Experiment gives NbC (Fm-3m) a formation enthalpy of -138.9 kJ/mol, or -0.7198 eV/atom (298 K). rock-salt NbC (space group Fm-3m) was studied in DFT-LDA (remark: doubtful: it includes the strain energy of another functional's geometry), where its formation enthalpy equals -0.65 eV atom⁻¹. Within PET-OMAD-S (machine-learned potential), tetragonal SnHgS<sub>2</sub> (space group P-4m2, #115) is found to have a softest optical mode frequency at q = 0 (negative if unstable) of -31.08 cm^-1. cubic Ni<sub>3</sub>InN (space group Pm-3m, #221) was studied in DFT (PBE), where its DOS within ~0.2 eV of E<sub>F</sub> equals 0.358 states/eV per atom. In experiments on unstrained NaInO2 (rhombohedral delafossite, R-3m), the band gap is 3.9 eV (powder, diffuse reflectance spectroscopy). rhombohedral NaInO<sub>2</sub> (space group R-3m, #166) (-0.75% [0001] uniaxial strain) was studied in PBE+D4, where its calculated bandgap energy equals 2.02 eV.